First-principles data

Q: What does r²SCAN+rVV10 give for AgBi5Te2 (P-3m1)?
A: The V/N is 33 Å³/atom.

Q: What does vdW-DF-cx give for beta-mercury?
A: The V/N is 25 Å³/atom.
Experimentally, Hg (P21/c) has a volume of 45.13 Å³/atom (diffraction).

Q: What does DFT-r2SCAN give for ScSbS3 (P21/m, No. 11)?
A: The V/N is 24 Å³/atom.

Task: estimate the r²SCAN+rVV10 result for Tl4SnTe2Se (I4/mcm, No. 140).
Answer: V/N 30 Å³/atom

Task: estimate the r²SCAN+rVV10 result for potassium niobate (KNbO3) (Amm2, No. 38).
Answer: V/N 13 Å³/atom
Experimentally, it has a volume of 12.94 Å³/atom (diffraction).

Task: estimate the DFT-r2SCAN result for AlB2-type zirconium diboride.
Answer: V/N 10 Å³/atom
Experimentally, ZrB2 (P6/mmm) has a volume of 10.18 Å³/atom (diffraction).

Task: estimate the DFT-r2SCAN result for MgSi2B2O8 (Pnma).
Answer: V/N 10 Å³/atom

Q: What does DFT-r2SCAN give for V5PS3 (Cm, No. 8)?
A: The V/N is 14 Å³/atom.